Calculated properties

When the (0001) surface of Sc2O3 (space group R-3c) (4.7 Å film) is calculated with rigid-ion Morse (force field), the E$_{surf}$ is 1.83 J/m^2. We ran SevenNet-l3i5 (machine-learned potential) on tetragonal Cd$_4$TeSe$_2$S (space group P$\bar{4}$2m) and found that its ΔH$_f$ is -0.58 eV per atom. When the (1 0 0) face of monoclinic NbWSi$_4$ (space group C2/m) (4.0 Å thick film) is calculated with PBEsol, the density of states within about 0.2 eV of the Fermi energy is 0.861 states/eV per atom. We ran PBEsol on C-site B in trigonal Zr$_4$Al$_2$CS (space group P$\bar{3}$m1) (1 of 4 replaced) and found that its density of states within about 0.4 eV of the Fermi energy is 0.507 states/eV per atom. When the (001) surface of ThGeO4 (space group I41/a) (11.5 Å film) is calculated with PBEsol, the computed smallest valence-to-conduction band gap at the same k-point is 3.755 eV. We ran PBE on Ge-site Sb (4-fold site) in rhombohedral MgAu$_2$TiGe$_2$ (space group R3m) (12.5% Sb-doped) (remark: doubtful) and found that its total spin moment m$_s$ of the cell is 0.049 μ_B and its largest atomic spin magnetic moment is 0.008 μ_B. When the (001) surface of orthorhombic PtSi (space group Pnma) (6.0 Å film) is calculated with PBEsol (remark: doubtful: it includes the strain energy of another functional's geometry), the E$_{surf}$ is 1.82 J/m^2. Experiment gives bulk Cs2HfCl6 (Fm-3m) an optical gap of 5.6 eV (powder, photoluminescence excitation maximum of the intrinsic 375 nm emission). We ran PBEsol on the (1 1 0) face of vacancy-ordered double perovskite cesium hexachlorohafnate (10.9 Å thick film) and found that its computed bandgap is 4.04 eV. When a free-standing 2D crystal of trigonal HfSSe (space group P3m1) (2 layers thick) is calculated with LDA (remark: doubtful), the VBM depth below vacuum is 5.99 eV. We ran r2SCAN on the (0 1 0) face of orthorhombic silver aluminum oxide (AgAlO$_2$) (space group Pna2$_1$) (3.4 Å thick film) and found that its mean nearest-neighbor separation is 1.812 Å, its slab thickness between the outermost nuclei is 2.788 Å and its minimum atomic pair distance r$_{min}$ is 1.701 Å. When the (0 0 1) face of monoclinic Ta$_3$Ge$_4$Si$_2$ (space group C2) (20.0 Å thick film) is calculated with optB88-vdW, the density of states within about 0.2 eV of the Fermi energy is 0.546 states/eV per atom. We ran PET-OMAD-S (machine-learned potential) on the (1 0 0) face of orthorhombic MgZnHgTe$_3$ (space group Imm2) (4.5 Å thick film) and found that its E$_{surf}$ is 0.23 J/m^2. When the (11$\bar{2}$0) face of rhombohedral GaAlNP (space group R3m) (7.1 Å thick film) is calculated with PBE, the E$_{vac}$ − E$_{CBM}$ is 4.43 eV. When triclinic MgH$_2$WO$_5$ (space group P$\bar{1}$) is calculated with PBE0@PBE, the computed bandgap is 7.19 eV. When the (100) surface of WMo5 (space group P2/m) (10.8 Å film) is calculated with PBEsol, the E$_{surf}$ is 3.34 J/m^2. When the (0 0 1) face of cubic palladium diselenide (PdSe$_2$) (space group Pa$\bar{3}$) (6.3 Å thick film) is calculated with PBE, the E$_{surf}$ is 0.18 J/m^2. When trigonal CdZn$_5$S$_3$O$_3$ (space group P3m1) is calculated with SevenNet-0 (machine-learned potential), the isotropic shear modulus μ (Hill approximation) is 23.20 GPa, the E$_{VRH}$ is 63.08 GPa, the elastic stiffness c11 is 111.3 GPa, the elastic stiffness c12 is 62.12 GPa, the elastic stiffness c13 is 50.76 GPa and the elastic stiffness c33 is 121.8 GPa. We ran PBEsol on a neutral P vacancy (next to 3 Al and 1 Ga) in AlGa3N2P2 (space group P3m1) (under +2.4% of biaxial strain in the (0001) plane, 32-atom cell, from the pure elements) and found that its E$_{form}$ is 2.54 eV. We ran rev-vdW-DF2 on La2HgPbSi2 (space group Imm2) and found that its density of states within about 0.2 eV of the Fermi energy is 0.390 states/eV per atom. When the (11-20) surface of PdAu (space group P-6m2) (8.4 Å film) is calculated with optB88-vdW, the density of states within about 0.2 eV of the Fermi energy is 0.919 states/eV per atom. When N-site C in orthorhombic Al$_3$NP$_2$ (space group C222) (1 of 4 replaced) is calculated with PBEsol, the unit cell dimension a is 5.030 Å, the cell length b is 15.37 Å, the c is 5.150 Å, the average of the 4 shortest interatomic distances from the doping site is 1.973 Å and the atomic volume change ΔΩ/Ω$_0$ is 0.927 %. We ran r2SCAN on the (1 1 1) face of L12 TaIr$_3$ (space group Pm$\bar{3}$m) (6.8 Å thick film) (remark: doubtful: it includes the strain energy of another functional's geometry) and found that its E$_{surf}$ is 2.89 J/m^2. When NbSnSe2Te2 (space group P2/m) is calculated with PBE+D3(BJ), the mean layer spacing is 6.118 Å. We ran PBE on the (0 0 1) face of MnP-type vanadium monoarsenide (space group Pnma) (12.5 Å thick film) and found that its E$_{surf}$ is 1.68 J/m^2. We ran PBEsol on the (10$\bar{1}$0) face of L11 CoPt (space group R$\bar{3}$m) (5.4 Å thick film) and found that its density of states within about 0.2 eV of the Fermi energy is 1.245 states/eV per atom, its spin polarization P close to the Fermi level is -64.74 % and its largest atomic spin magnetic moment is 1.971 μ_B. When Ta-site vanadium in hexagonal TaMoS$_2$Te$_2$ (space group P$\bar{6}$m2) (1 of 4 replaced) is calculated with PBE+D3(BJ), the substitution energy E$_{sub}$ is 0.05 eV. When the (0 1 0) face of monoclinic ZnSiS$_3$ (space group Cc) (22.2 Å thick film) is calculated with HSE06@PBE, the VBM depth below vacuum is 6.68 eV. When tetragonal AgCuIn$_4$ (space group I422) is calculated with PET-OMAD-S (machine-learned potential), the lowest q = 0 optical phonon frequency ν$_{opt}$ (minus sign if imaginary) is 59.33 1/cm. We ran PBE on La substituting for Hf in HfO2 (space group P42/nmc) (1 in 8) and found that its total spin moment m$_s$ of the cell is 1 μ_B and its largest atomic spin magnetic moment is 0.092 μ_B. When orthorhombic SnSiO$_4$ (space group C222$_1$) is calculated with PBEsol, the ΔH$_f$ is -2.11 eV per atom. When the (0 1 0) face of orthorhombic Ga$_2$Al$_3$ (space group Immm) (6.2 Å thick film) is calculated with PET-OMAD-S (machine-learned potential), the E$_{surf}$ is 0.82 J/m^2. When the (11$\bar{2}$0) face of hexagonal SrAlSi (space group P$\bar{6}$m2) (6.4 Å thick film) is calculated with r2SCAN+D4 (remark: doubtful), the density of states within about 0.2 eV of the Fermi energy is 0.360 states/eV per atom.